{"formula": "GaAs (gallium arsenide)", "case": "-4.5% strain along [111], no Poisson relaxation", "xc": "PBE+D3(BJ)", "remark": "without LO-TO splitting", "highest zone-center phonon frequency [cm-1]": 287, "expt.": "unstrained GaAs (F-43m): highest zone-centre phonon = 267.5 cm⁻¹ (zone-centre TO phonon)"}
{"formula": "Ga3P2As", "sg": "P3m1", "case": "on the lattice of In3P2As", "xc": "GFN1-xTB (tight binding)", "lowest optical phonon at the zone centre (negative if imaginary) [cm⁻¹]": 57.53}
{"formula": "Fe3CoB4", "sg": "Pm, monoclinic", "xc": "r2SCAN", "net magnetic moment [μB/atom]": 0.7}
{"formula": "α-arsenic", "case": "2 GPa, relaxed from R-3m", "xc": "optB88-vdW", "calculated band gap [eV]": 0.0, "expt.": "As (amorphous) at ambient pressure: band gap = 1.18 eV (300 K)"}
{"formula": "MoTe2", "case": "sheet", "xc": "LDA", "electron affinity [eV]": 3.9}
{"formula": "rocksalt rubidium bromide", "sg": "Fm-3m, cubic", "xc": "PET-OMat-S (machine-learned potential)", "volume [Å³/atom]": 43, "expt.": "volume = 40.65 Å³/atom (diffraction)"}
{"formula": "V6BC3", "sg": "Amm2, orthorhombic", "xc": "r2SCAN", "volume [Å³/atom]": 9}
{"formula": "YScInN3", "sg": "P-3m1, trigonal", "case": "(0001)-plane biaxial strain: +2%", "xc": "PET-OMAD-S (machine-learned potential)", "energy relative to the unstrained cell [meV/atom]": 11.55, "mean in-plane stress, positive in tension [GPa]": 7.097}
{"formula": "MnZn7Ge4O16", "sg": "P-1, triclinic", "xc": "PBE+U", "formation energy [eV/atom]": -1.9}
{"formula": "Ta3Ti2WN6", "sg": "P3, trigonal", "case": "(0001)-plane biaxial strain: +1.2%", "xc": "rSCAN", "density of states within about 0.4 eV of the Fermi level [states/eV per atom]": 0.138}
{"formula": "Sc2Ge2Se5", "sg": "P-3m1, trigonal", "xc": "LDA", "volume [Å³/atom]": 22}
{"formula": "Lu2CaS4", "sg": "Fd-3m, cubic", "xc": "PBE", "calculated band gap [eV]": 2.7}
{"formula": "GdPtHgMg", "sg": "F-43m", "xc": "r2SCAN", "density of states within about 0.2 eV of the Fermi level [states/eV per atom]": 0.552, "mean Fermi velocity [10⁵ m/s]": 7.283, "spin polarisation near the Fermi level [%]": -0.15, "largest spin moment on one atom [μB]": 7.089}
{"formula": "SrCaTi2O6", "sg": "Cmcm, orthorhombic", "case": "(001)-plane biaxial strain: +2%", "xc": "PBE0", "calculated band gap [eV]": 4.2}
{"formula": "Ag4AsF", "sg": "R-3m, rhombohedral", "xc": "WC", "density of states within about 0.2 eV of the Fermi level [states/eV per atom]": 0.184}
{"formula": "SiSn", "sg": "P3m1, trigonal", "xc": "PBEsol", "density [g/cm³]": 4.548, "mean distance to the nearest neighbour [Å]": 2.518, "lattice constant a [Å]": 4.205, "lattice constant c [Å]": 10.50, "mean distance from the Sn site to its 4 nearest neighbours [Å]": 2.695}
{"formula": "WSiC2", "sg": "Cm, monoclinic", "case": "+0.5% uniaxial deformation along [100]", "xc": "PET-OMAD-S (machine-learned potential)", "energy relative to the unstrained cell [meV/atom]": 0.246, "uniaxial stress, positive in tension [GPa]": 1.397}
{"formula": "Ga2AlNSb2", "sg": "I-4m2", "case": "-1% biaxial strain in the (110) plane", "xc": "PBE", "volume [Å³/atom]": 23}
{"formula": "B2PN", "case": "atomically thin sheet, biaxial strain ε_∥ = +1.5%", "xc": "HSE03", "calculated band gap [eV]": 2.6}
{"formula": "Al5P2As3", "sg": "R3m, rhombohedral", "xc": "r2SCAN", "formation energy [eV/atom]": -0.7}
{"formula": "TaNbN", "sg": "P4/nmm", "case": "+1% biaxial strain in the (110) plane", "xc": "PBE", "density of states within about 0.2 eV of the Fermi level [states/eV per atom]": 0.573}
{"formula": "AgAu3O8", "sg": "Amm2, orthorhombic", "xc": "rev-vdW-DF2", "density of states within about 0.4 eV of the Fermi level [states/eV per atom]": 0.328}
{"formula": "smithsonite (zinc carbonate)", "sg": "R-3c, rhombohedral", "case": "(10-10) plane strained biaxially by +3%, remaining dimensions unchanged", "xc": "PET-OMat-S (machine-learned potential)", "energy relative to the unstrained cell [meV/atom]": 12.54, "mean in-plane stress, positive in tension [GPa]": 6.098}
{"formula": "MgZr2N3Cl", "sg": "P4/mmm, tetragonal", "xc": "r2SCAN", "shear modulus (Hill average) [GPa]": 75.28, "Young's modulus (Hill average) [GPa]": 196.1, "elastic constant C11 [GPa]": 391.6, "elastic constant C12 [GPa]": 68.92, "elastic constant C13 [GPa]": 47.89, "elastic constant C33 [GPa]": 379.6}
{"formula": "Li2VBiO6", "sg": "R3", "xc": "r2SCAN+rVV10", "volume [Å³/atom]": 11}
{"formula": "FeCo2Pd", "sg": "P-6m2, hexagonal", "xc": "PET-OMat-S (machine-learned potential)", "shear modulus (Hill average) [GPa]": 49.34, "Young's modulus (Hill average) [GPa]": 134.1, "elastic constant C11 [GPa]": 229.9, "elastic constant C12 [GPa]": 135.8, "elastic constant C13 [GPa]": 105.4, "elastic constant C33 [GPa]": 275.1}
{"formula": "tetragonal BTO", "sg": "P4mm, tetragonal", "case": "at the lattice parameters of PbTiO3", "xc": "GW (G0W0@PBE)", "calculated smallest direct gap [eV]": 4.151, "expt.": "unstrained BaTiO3 (tetragonal, P4mm): smallest direct gap = 3.05 eV (single crystal, 298 K, from k^2 extrapolation, optical absorption edge)"}
{"formula": "Co3PbC", "sg": "Pm-3m, cubic", "xc": "r2SCAN", "remark": "doubtful", "shear modulus (Hill average) [GPa]": 79.53, "Young's modulus (Hill average) [GPa]": 207.0, "elastic constant C11 [GPa]": 317.2, "elastic constant C12 [GPa]": 101.8, "elastic constant C44 [GPa]": 64.81, "Poisson's ratio (Hill average)": 0.301}
{"formula": "In3GaTe2Se2", "case": "atomically thin sheet, uniaxial strain of +2% in the sheet plane, transverse to the shortest primitive vector, no Poisson relaxation", "xc": "SCAN", "remark": "doubtful", "electron affinity [eV]": 4.3}
{"formula": "TiSi4C5", "sg": "Imm2, orthorhombic", "xc": "r2SCAN", "mean electron effective mass [m_e]": 0.39}
{"formula": "WMo3Se2Te6", "sg": "P3m1, trigonal", "case": "(0001)-plane biaxial strain: +1.2%", "xc": "r2SCAN+rVV10", "remark": "doubtful: the gap is so narrow that the bands may be inverted", "hole mass (harmonic mean over directions) [m_e]": 1.409}
{"formula": "InAlO3", "sg": "R3m, rhombohedral", "xc": "vdW-DF", "remark": "doubtful: it includes the strain energy of another functional's geometry", "formation energy [eV/atom]": -2.1}